Compound, Space group, System, expt., Functional, Result
RbYS2, R-3m, +1% (11-20) biaxial strain, unstrained RbYS2 (R-3m): a = 4.044 Å (X-ray diffraction), PBE, a 4.105 Å; lattice constant c 23.26 Å; mass density 3.527 g/cm^3; mean NN distance 2.924 Å; shortest S–X distance (X in the first shell) 2.779 Å; largest S–ligand distance in the first coordination shell 2.797 Å
BAlPSb, P3m1, under 4 GPa pressure, -, PBEsol, a 3.685 Å; lattice constant c 25.10 Å; mass density 4.286 g/cm^3; mean NN distance 2.224 Å; d_avg (P site to first-shell neighbours) 2.227 Å
Zn4Se2STe, Pm, -, -, PBEsol, a 6.938 Å; cell length b 4.015 Å; lattice constant c 6.942 Å; mass density 5.270 g/cm^3; mean NN distance 2.408 Å; cell angle beta (conventional cell) 109.3 deg
FeNbTe4, Pm, -3% (001) biaxial strain, -, rev-vdW-DF2, a 6.046 Å; cell length b 3.529 Å; lattice constant c 13.36 Å; mass density 7.680 g/cm^3; mean NN distance 2.637 Å; shortest Fe–X distance (X in the first shell) 2.456 Å